DFT results

We ran PBEsol on bcc elemental sodium and found that its elastic constant C44 is 6.41 GPa and its Poisson's ratio (Hill average) is 0.341. Experimentally, Na (Im-3m) has a C44 of 4.2 GPa (300 K) and a Poisson's ratio of 0.342 (bcc).

When V2LaLiO7 (I-4m2) (+1% [110] uniaxial strain) is calculated with PET-OMat-S (machine-learned potential), the energy relative to the unstrained cell is 0.725 meV/atom and the uniaxial stress, positive in tension is 1.822 GPa.

We ran PBEsol on indium monoiodide (Cmcm) and found that its volume is 34.7 Å³/atom. As measured, it has a volume of 37.20 Å³/atom (diffraction).

When FeB-type NiY (Pnma) (P = 5 GPa) is calculated with PBEsol, the lattice constant a is 6.798 Å, the lattice constant b is 4.096 Å, the lattice constant c is 5.251 Å, the density is 6.704 g/cm³, the mean distance to the nearest neighbour is 2.638 Å and the shortest distance from Y to its first shell of neighbours is 2.776 Å. When NiY (Pnma) is measured, a = 7.12 Å (single crystal, single-crystal rotation and Weissenberg X-ray photographs, on the paper's own axes).